Simulation summary

Within PBEsol, at 300 K with vibrations, Mn2Fe3B4 (Immm) is found to have a volume at 300 K with vibrations by PBEsol of 8.52 Å³ per atom.

CaSn3 (Pm-3m) was studied in PBEsol, at 300 K with vibrations, where its volume at 300 K with vibrations by PBEsol equals 26.31 Å³ per atom. In experiments on it, the volume is 26.49 Å³/atom (diffraction).

BaAu2Si2 (I4/mmm, no. 139) was studied in PBEsol, at 300 K with vibrations, where its volume at 300 K with vibrations by PBEsol equals 20.93 Å³ per atom.

SmTaC2 (R-3m) was studied in PBEsol, at 300 K with vibrations, where its volume at 300 K with vibrations by PBEsol equals 13.54 Å³ per atom.

BaHgSbH (P3m1, no. 156) was studied in PBEsol, at 300 K with vibrations, where its volume at 300 K with vibrations by PBEsol equals 25.25 Å³ per atom.

Al4CS4 (I-4, no. 82) was studied in PBEsol, at 300 K with vibrations, where its volume at 300 K with vibrations by PBEsol equals 18.28 Å³ per atom.

HoAl2 (Fd-3m, no. 227) was studied in PBEsol, at 300 K with vibrations, where its volume at 300 K with vibrations by PBEsol equals 19.76 Å³ per atom.

Within PBEsol, at 300 K with vibrations, Pr2MgGe2 (P4/mbm) is found to have a volume at 300 K with vibrations by PBEsol of 24.49 Å³ per atom. Experimentally, Pr2MgGe2 (P4/mbm) has a volume of 24.42 Å³/atom (diffraction).

Within PBEsol, at 300 K with vibrations, ZrTi2 (P6/mmm) is found to have a volume at 300 K with vibrations by PBEsol of 18.77 Å³ per atom.

Within PBEsol, at 300 K with vibrations, ZrTcSi (P-62m, no. 189) is found to have a volume at 300 K with vibrations by PBEsol of 15.81 Å³ per atom.

Within PBEsol, at 300 K with vibrations, Ca3Mg (Pm-3m, no. 221) is found to have a volume at 300 K with vibrations by PBEsol of 35.97 Å³ per atom.

Within PBEsol, at 300 K with vibrations, Ho3MgC (Pm-3m, no. 221) is found to have a volume at 300 K with vibrations by PBEsol of 23.55 Å³ per atom.

CaPtAs (I4_1md, no. 109) was studied in PBEsol, at 300 K with vibrations, where its volume at 300 K with vibrations by PBEsol equals 21.12 Å³ per atom.

Within PBEsol, at 300 K with vibrations, Cs2Mo3As3 (P-6m2, no. 187) is found to have a volume at 300 K with vibrations by PBEsol of 27.83 Å³ per atom.

PaRhPb (F-43m) was studied in PBEsol, at 300 K with vibrations, where its volume at 300 K with vibrations by PBEsol equals 23.92 Å³ per atom.

Within PBEsol, at 300 K with vibrations, Zr2CN (P4/mmm, no. 123) is found to have a volume at 300 K with vibrations by PBEsol of 12.36 Å³ per atom.

PrOs2B2 (Fddd, no. 70) was studied in PBEsol, at 300 K with vibrations, where its volume at 300 K with vibrations by PBEsol equals 15.05 Å³ per atom.

Within PBEsol, at 300 K with vibrations, LiLaI2 (R-3m, no. 166) is found to have a volume at 300 K with vibrations by PBEsol of 28.98 Å³ per atom.

Within PBEsol, at 300 K with vibrations, PdP2 (I-42d, no. 122) is found to have a volume at 300 K with vibrations by PBEsol of 16.46 Å³ per atom.

Within PBEsol, at 300 K with vibrations, Sc2Re3Al (P63/mmc) is found to have a volume at 300 K with vibrations by PBEsol of 16.86 Å³ per atom.

Within PBEsol, at 300 K with vibrations, Y2PaNH4 (R3m, no. 160) is found to have a volume at 300 K with vibrations by PBEsol of 12.31 Å³ per atom.

Within PBEsol, at 300 K with vibrations, NaPdIn4 (Pmma, no. 51) is found to have a volume at 300 K with vibrations by PBEsol of 23.41 Å³ per atom.

Within PBEsol, at 300 K with vibrations, Zr5Bi3P (P63/mcm) is found to have a volume at 300 K with vibrations by PBEsol of 21.77 Å³ per atom.

Within PBEsol, at 300 K with vibrations, BaPd2Cd4 (P4_2/mnm, no. 136) is found to have a volume at 300 K with vibrations by PBEsol of 22.23 Å³ per atom.